DFT results

formula, space group, system, method, remark, result, experiment
Mg₂VO₄, No. 227, no spin, DFT-PBEsol, "doubtful: the average over energy may be far from the value at the Fermi level itself, and can even change the other way", "near-Fermi-level density of states (DOS, window half-width ≈ 0.4 eV) 0.736 states/eV per atom", -
CoZn₂O₃, No. 36, spins ferromagnetic, DFT-PBE, doubtful, "near-Fermi-level density of states (DOS, window half-width ≈ 0.4 eV) 0.171 states/eV per atom; spin polarization P close to the Fermi level -85.28 %", -
Sn₂S₃Te, No. 156, -, PBE+D3(BJ), -, "near-Fermi-level density of states (DOS, window half-width ≈ 0.4 eV) 0.267 states/eV per atom", -
GaAl₅N₄As₂, No. 156, -1.5% biaxial strain in the (0001) plane, DFT-r2SCAN, -, "near-Fermi-level density of states (DOS, window half-width ≈ 0.4 eV) 0.119 states/eV per atom", -
CdSn5Se6, Cmm2, +0.5% uniaxial strain along [010], DFT (LDA), -, "near-Fermi-level density of states (DOS, window half-width ≈ 0.4 eV) 0.186 states/eV per atom", -
ScMn₂AlC, No. 123, spins ferromagnetic, DFT (LDA), -, "near-Fermi-level density of states (DOS, window half-width ≈ 0.4 eV) 0.804 states/eV per atom; spin polarization P close to the Fermi level -8.65 %; maximum local spin moment 1.165 μB", -
CrSb2, Fdd2, -, DFT (LDA), -, "near-Fermi-level density of states (DOS, window half-width ≈ 0.4 eV) 0.422 states/eV per atom; maximum local spin moment 2.501 μB", "CrSb2 (orthorhombic marcasite, Pnnm): ordered moment = 1.9 μB (for Cr, neutron diffraction)"
Hf₃Nb₃Al₂C₄, No. 164, -, WC, -, "near-Fermi-level density of states (DOS, window half-width ≈ 0.4 eV) 0.318 states/eV per atom", -